DFT results

AlF3 (aluminium trifluoride) (space group R-3m, #166); GGA-PBEsol; transverse speed of sound in a polycrystal: 5.190 km/s; elastic Debye temperature: 754.5 K
NaLiCr2F8 (space group Immm); GGA-PBEsol; volume: 12 Å³ per atom
S5SeSn3 (space group P3m1, #156), bismuth on the sulfur site (Bi(S)) (site 2 of 5), sublattice concentration 1/20; HSE06 hybrid DFT (remark: doubtful: the step to a band edge, which was taken from another method's bands, may not hold here); calculated gap between filled and empty levels: 0.000 eV
BaO3Ta (space group Pm-3m, #221), niobium on the tantalum site (Nb(Ta)), 25% Nb-doped; r2SCAN meta-GGA; lattice constant a: 4.098 Å; mean distance from the doped site to its 6 nearest neighbours: 2.078 Å; change in volume per atom: 0.193 %
C1b MnNiSb, zinc on the nickel site (Zn(Ni)), sublattice concentration 1/8; GGA-PBE; lattice constant a: 5.970 Å; mean distance from the doped site to its 8 nearest neighbours: 2.688 Å; change in volume per atom: 3.127 %
moissanite-6H (carborundum), neutral silicon-on-carbon antisite (Si(C)) (site 1 of 3), calculated in a cell of 48 atoms; PBE0; calculated widest gap near the Fermi level: 1.962 eV; calculated gap between filled and empty levels: 1.962 eV [lab value: undoped SiC (6H, P63mc): band gap 3.0 eV (UV-Vis-NIR transmission)]
alpha-MoB2 (space group P6/mmm), (10-11) surface, 4.1 Å film; PET-OMat-S (machine-learned potential); surface energy: 1.4 J/m²
AlGa5S3Se3, sheet; DFT-LDA (remark: doubtful); ionization potential: 5.6 eV
Mg3O5Zn2 (001) surface (space group Immm, #71), 15.1 Å thin film; GGA-PBE; electron affinity: 4.5 eV
L12 FePd3 (111) surface, 8.8 Å thin film; revPBE; density of states within about 0.2 eV of the Fermi level: 0.775 states/eV per atom; spin polarisation near the Fermi level: -50.31 %; largest spin moment on one atom: 3.416 μB
AlI2Ti5 (space group I4/mmm, #139); DFT-LDA; density of states within about 0.2 eV of the Fermi level: 1.018 states/eV per atom
TiSi (titanium monosilicide) (space group Cmmm, #65), (100) face, 5.5 Å thin film; SevenNet-l3i5 (machine-learned potential); surface energy: 1.4 J/m²
Li2TaNbO6 (space group R-3), (11-20) surface, 5.2 Å film; GGA-PBEsol; mean distance to the nearest neighbour: 1.867 Å; distance between the film's outermost nuclei: 5.513 Å; shortest distance between two atoms: 1.776 Å
graphite (carbon) (space group P6_3/mmc, #194), neutral vacancy (V(C)) (site 2 of 2), vs. pure elements, 36 atoms/cell; LCBOP (force field) (remark: doubtful: it includes the strain energy of another functional's geometry); formation energy: 7.9 eV
S4TiW (space group Cm, #8); GFN1-xTB (tight binding) (remark: doubtful: it relaxed to a cell whose proportions differ from the given one's by over 8%); volume: 17 Å³ per atom
CInZr2 MAX phase (11-20) surface, 8.3 Å thin film; r²SCAN+rVV10 (remark: doubtful: it includes the strain energy of another functional's geometry); surface energy: 2.3 J/m²
zinc-blende gallium monoarsenide (space group F-43m, #216), neutral arsenic self-interstitial (As(i)), 32-atom host supercell, As-rich regime; PET-OMat-S (machine-learned potential); formation energy: 3.2 eV
Rh (elemental rhodium) (space group Fm-3m, #225), (111) face, 8.9 Å thin film; MEAM (force field); surface energy: 2.6 J/m²
MgIn2Se4 (space group R-3m), neutral Se vacancy (3-fold site), 28-atom cell; rev-vdW-DF2; mean outward shift of the defect site's first shell of neighbours: -0.025 Å; largest shift of a host atom: 0.956 Å
Al5As2P2Sb (space group Imm2, #44), germanium on the phosphorus site (Ge(P)) (site 1 of 2), sublattice concentration 1/6; r2SCAN meta-GGA; lattice constant a: 4.003 Å; lattice constant b: 4.011 Å; lattice constant c: 28.99 Å; mean distance from the doped site to its 4 nearest neighbours: 2.433 Å; change in volume per atom: 0.915 %
Ni3Pt (space group Cmmm, #65); revTPSS; density of states within about 0.4 eV of the Fermi level: 1.330 states/eV per atom; spin polarisation near the Fermi level: -57.66 %; largest spin moment on one atom: 0.784 μB
CuNiRu (110) surface (space group I4mm, #107), 5.5 Å thin film; r2SCAN meta-GGA (remark: doubtful: it includes the strain energy of another functional's geometry); surface energy: 2.5 J/m²
CO2 (carbon dioxide) (space group P3_221, #154), (0001) face, 4.6 Å thin film; PET-MAD-S 1.6 (machine-learned potential); surface energy: -0.9 J/m²
As2CdHfO8 (100) surface (space group I-4m2, #119), 3.4 Å thin film; GGA-PBEsol; electron affinity: 5.0 eV
NiAs (nickel monoarsenide), (10-10) film, ≈9 Å thick, As → Bi substitution at the outermost As sites; DFT-LDA; work function: 4.4 eV
MoN2V (11-20) surface (space group P-6m2, #187), 8.5 Å thin film; GGA-PBE; surface energy: 2.5 J/m²
F8Fe3Mn (space group Cmmm, #65), neutral manganese-on-iron antisite (Mn(Fe)) (site 1 of 2), calculated in a cell of 24 atoms; GGA-PBEsol (remark: not the ground state); calculated widest gap near the Fermi level: 0.319 eV; calculated gap between filled and empty levels: 0.041 eV
PdNi3, (110) film, about 8 Å thick ({111} on the underlying cubic axes); GGA-PBE; calculated band gap: 0.0 eV
pyrite platinum diphosphide (001) surface, 8.6 Å thin film; DFT-LDA; work function: 5.5 eV
SnS2 (stannic sulfide) (space group I-42d, #122), (110) face, 9.5 Å thin film; DFT-LDA; mean distance to the nearest neighbour: 2.341 Å; distance between the film's outermost nuclei: 8.306 Å; shortest distance between two atoms: 2.208 Å
In4Te3 (tetraindium tritelluride) (space group R-3m, #166), (10-11) face, 7.4 Å thin film; GGA-PBEsol; mean distance to the nearest neighbour: 2.973 Å; distance between the film's outermost nuclei: 7.003 Å; shortest distance between two atoms: 2.875 Å
GaIn2P3 (space group I-4m2, #119), germanium on the gallium site (Ge(Ga)), at a (001) biaxial strain of -1% (ordered structure's axes), site fraction 1/5; GGA-PBEsol; substitution energy: 1.5 eV